First-principles data

With LDA, we obtain for cubic Sr3La [Pm-3m, No. 221] a V/N of 43.6 A^3/atom. With PBE, we obtain for Zr3InN4 [Pm-3m] a V/N of 12.6 A^3/atom. In the lab, BN (F-43m) shows a volume of 5.91 Å³/atom (diffraction). Calculations on cubic boron nitride with PET-OMat-S (machine-learned potential) yield a V/N of 5.9 A^3/atom. Experiment gives Ca3NSb (Pm-3m) a volume of 22.87 Å³/atom (diffraction). With PBE, we obtain for antiperovskite Ca3NSb a V/N of 23.1 A^3/atom.